Calculated properties

* tetragonal TlInTe2: r²SCAN+rVV10 mean atomic volume 32.8 Å³ per atom; vs experimental value: volume = 32.38 Å³/atom (diffraction)
* MgHg2Te3 (Imm2, #44): DFT (r2SCAN) magnetization M 0.00 μB/atom